DFT results

Zn5Se4Te (space group I-4m2); r²SCAN; atomic volume 23.8 Å³/atom
MgTe2 (space group Pnnm); PBEsol; atomic volume 29.6 Å³/atom; vs measured: MgTe2 (Pa-3): volume 28.89 Å³/atom (diffraction)